Computed values

[r²SCAN] Sn3CoHf2 [Cmmm]: mass per unit volume = 9.283 g/cc, average nearest-neighbor distance = 2.806 angstrom, lattice constant a = 6.218 angstrom, unit cell dimension b = 9.732 angstrom, c lattice constant = 4.565 angstrom, mean Hf-site bond distance (CN = 10) = 2.944 angstrom
[r²SCAN] ScYAlN3 [P-3m1]: mass per unit volume = 4.925 g/cc, average nearest-neighbor distance = 2.228 angstrom, lattice constant a = 3.192 angstrom, c lattice constant = 15.51 angstrom, mean Y-site bond distance (CN = 6) = 2.353 angstrom
[r²SCAN] Cu4CaBaSi4N2 [Cmmm]: mass per unit volume = 5.040 g/cc, average nearest-neighbor distance = 2.112 angstrom, lattice constant a = 5.610 angstrom, unit cell dimension b = 11.98 angstrom, c lattice constant = 5.608 angstrom, avg. distance from Ca to its 4 NNs = 2.805 angstrom
[r²SCAN] TiW2Ta2 [I4mm]: mass per unit volume = 15.37 g/cc, average nearest-neighbor distance = 2.750 angstrom, lattice constant a = 3.238 angstrom, c lattice constant = 16.02 angstrom, mean Ti-site bond distance (CN = 8) = 2.811 angstrom
[GGA-PBEsol] CaGeTe2 [Pm]: mass per unit volume = 5.205 g/cc, average nearest-neighbor distance = 2.897 angstrom, lattice constant a = 4.412 angstrom, unit cell dimension b = 4.298 angstrom, c lattice constant = 6.192 angstrom, interaxial angle β in the conventional cell = 91.71 degrees
[r²SCAN] Zn2CaSiAs [I4mm]: mass per unit volume = 4.765 g/cc, average nearest-neighbor distance = 2.620 angstrom, lattice constant a = 4.074 angstrom, c lattice constant = 11.50 angstrom, mean Zn-site bond distance (CN = 4) = 2.567 angstrom
[r²SCAN] Ru5Ti3 [P-6m2]: mass per unit volume = 9.314 g/cc, average nearest-neighbor distance = 2.621 angstrom, lattice constant a = 2.830 angstrom, c lattice constant = 16.68 angstrom, mean Ti-site bond distance (CN = 12) = 2.743 angstrom
[r²SCAN+D3(BJ)] Al4TeSe2S [Pm]: mass per unit volume = 3.397 g/cc, average nearest-neighbor distance = 2.423 angstrom, lattice constant a = 6.525 angstrom, unit cell dimension b = 3.787 angstrom, c lattice constant = 8.694 angstrom, interaxial angle β in the conventional cell = 104.5 degrees
[GGA-PBEsol] hcp tin [P6_3/mmc]: mass per unit volume = 7.536 g/cc, average nearest-neighbor distance = 3.311 angstrom, lattice constant a = 3.354 angstrom, c lattice constant = 5.371 angstrom, mean Sn-site bond distance (CN = 12) = 3.332 angstrom [measured: Sn (white tin (β, body-centred tetragonal), I41/amd): density = 7.3 g/cm³]
[r²SCAN] RhZr3Hf2 [R-3m]: mass per unit volume = 9.513 g/cc, average nearest-neighbor distance = 2.794 angstrom, lattice constant a = 5.980 angstrom, c lattice constant = 12.40 angstrom, mean Zr-site bond distance (CN = 12) = 3.086 angstrom
[GGA-PBEsol] VPd [Pmma]: mass per unit volume = 9.579 g/cc, average nearest-neighbor distance = 2.643 angstrom, lattice constant a = 4.322 angstrom, unit cell dimension b = 2.652 angstrom, c lattice constant = 4.760 angstrom, mean Pd-site bond distance (CN = 12) = 2.686 angstrom
[r²SCAN] Al2In3P3Sb2 [R3m]: mass per unit volume = 4.502 g/cc, average nearest-neighbor distance = 2.539 angstrom, lattice constant a = 4.239 angstrom, c lattice constant = 52.25 angstrom, mean Sb-site bond distance (CN = 4) = 2.692 angstrom
[r²SCAN] GaPt6Hf [P4/mmm]: mass per unit volume = 18.95 g/cc, average nearest-neighbor distance = 2.798 angstrom, lattice constant a = 5.612 angstrom, c lattice constant = 3.947 angstrom, mean Pt-site bond distance (CN = 12) = 2.801 angstrom
[GGA-PBEsol] CaRu2S6 [P-31m]: mass per unit volume = 4.529 g/cc, average nearest-neighbor distance = 2.370 angstrom, lattice constant a = 6.422 angstrom, c lattice constant = 4.461 angstrom, avg. distance from S to its 2 NNs = 2.334 angstrom
[HSE] ScSrBaSbO6 [Cm]: mass per unit volume = 6.037 g/cc, average nearest-neighbor distance = 2.137 angstrom, lattice constant a = 9.946 angstrom, unit cell dimension b = 5.746 angstrom, c lattice constant = 5.753 angstrom, interaxial angle β in the conventional cell = 125.3 degrees
[r²SCAN] stannite BeCu2SnSe4 [I-42m]: mass per unit volume = 5.508 g/cc, average nearest-neighbor distance = 2.340 angstrom, lattice constant a = 5.524 angstrom, c lattice constant = 11.28 angstrom, mean Se-site bond distance (CN = 4) = 2.414 angstrom
[r²SCAN] BiInRb2 [Cmcm]: mass per unit volume = 4.896 g/cc, average nearest-neighbor distance = 3.469 angstrom, lattice constant a = 11.36 angstrom, unit cell dimension b = 9.388 angstrom, c lattice constant = 6.292 angstrom, mean In-site bond distance (CN = 2) = 3.146 angstrom
[r²SCAN] AlIn3N3Sb [R3m]: mass per unit volume = 6.098 g/cc, average nearest-neighbor distance = 2.168 angstrom, lattice constant a = 3.342 angstrom, c lattice constant = 45.20 angstrom, mean N-site bond distance (CN = 4) = 2.098 angstrom
[r²SCAN] NiGaGe [P4/nmm]: mass per unit volume = 7.703 g/cc, average nearest-neighbor distance = 2.471 angstrom, lattice constant a = 3.989 angstrom, c lattice constant = 5.447 angstrom, mean Ga-site bond distance (CN = 10) = 2.675 angstrom
[HSE] K2OsO2Br3Cl [Fmm2]: mass per unit volume = 3.811 g/cc, average nearest-neighbor distance = 2.455 angstrom, lattice constant a = 9.057 angstrom, unit cell dimension b = 10.41 angstrom, c lattice constant = 10.64 angstrom, average distance from Cl to the nearest atom = 2.393 angstrom
[r²SCAN] CrB-type YGe: mass per unit volume = 5.901 g/cc, average nearest-neighbor distance = 2.829 angstrom, lattice constant a = 4.282 angstrom, unit cell dimension b = 10.73 angstrom, c lattice constant = 3.955 angstrom, mean Y-site bond distance (CN = 7) = 3.041 angstrom [measured: a = 4.262, b = 10.694, c = 3.941 Å (powder, diffraction, on the paper's own axes)]
[GGA-PBEsol] LiCsS [R-3m]: mass per unit volume = 3.155 g/cc, average nearest-neighbor distance = 2.651 angstrom, lattice constant a = 4.385 angstrom, c lattice constant = 32.60 angstrom, mean Li-site bond distance (CN = 4) = 2.595 angstrom
[r²SCAN] Sn2Sc [Cmcm]: mass per unit volume = 6.624 g/cc, average nearest-neighbor distance = 2.993 angstrom, lattice constant a = 4.239 angstrom, unit cell dimension b = 15.79 angstrom, c lattice constant = 4.231 angstrom, mean Sn-site bond distance (CN = 8) = 3.092 angstrom
[r²SCAN] Ag7Ir [Fm-3m], +1.5% biaxial strain in the (001) plane: mass per unit volume = 11.67 g/cc, average nearest-neighbor distance = 2.861 angstrom, shortest center-to-vertex distance in the Ir coordination polyhedron = 2.861 angstrom, distance from Ir to its farthest first-shell neighbor = 2.914 angstrom, strain component in the direction normal to (001) = -2.220 %
[r²SCAN] ordered Al0.5In0.5Te [P4/mmm]: mass per unit volume = 5.949 g/cc, average nearest-neighbor distance = 3.026 angstrom, avg. distance from In to its 6 NNs = 3.026 angstrom, avg. distance from Al to its 6 NNs = 3.026 angstrom
[r²SCAN] SnMnAgCuSe4 [I-4]: mass per unit volume = 5.426 g/cc, average nearest-neighbor distance = 2.476 angstrom, lattice constant a = 5.885 angstrom, c lattice constant = 11.68 angstrom, mean Mn-site bond distance (CN = 4) = 2.555 angstrom
[r²SCAN] AuPtBa2 [Amm2]: mass per unit volume = 8.786 g/cc, average nearest-neighbor distance = 3.170 angstrom, lattice constant a = 4.774 angstrom, c lattice constant = 11.93 angstrom, mean Ba-site bond distance (CN = 7) = 3.357 angstrom
[GGA-PBEsol] YSc2 [P6/mmm]: mass per unit volume = 3.825 g/cc, average nearest-neighbor distance = 3.105 angstrom, lattice constant a = 5.243 angstrom, c lattice constant = 3.261 angstrom, mean Sc-site bond distance (CN = 11) = 3.294 angstrom
[r²SCAN] Bi3Pt4La4Sb [Imm2]: mass per unit volume = 10.89 g/cc, average nearest-neighbor distance = 2.908 angstrom, lattice constant a = 4.668 angstrom, unit cell dimension b = 16.69 angstrom, c lattice constant = 8.156 angstrom, mean Bi-site bond distance (CN = 3) = 2.730 angstrom
[r²SCAN] NbTiC2 [R3m]: mass per unit volume = 6.248 g/cc, average nearest-neighbor distance = 2.190 angstrom, lattice constant a = 3.076 angstrom, c lattice constant = 16.04 angstrom, mean Nb-site bond distance (CN = 6) = 2.254 angstrom
[HSE] Au2RbPTe4 [I222]: mass per unit volume = 5.766 g/cc, average nearest-neighbor distance = 2.679 angstrom, lattice constant a = 6.926 angstrom, unit cell dimension b = 8.934 angstrom, c lattice constant = 9.502 angstrom, mean Te-site bond distance (CN = 2) = 2.533 angstrom
[r²SCAN] MoTa3Si2C2 [P3m1]: mass per unit volume = 11.07 g/cc, average nearest-neighbor distance = 2.293 angstrom, lattice constant a = 3.210 angstrom, c lattice constant = 12.09 angstrom, mean Si-site bond distance (CN = 12) = 2.914 angstrom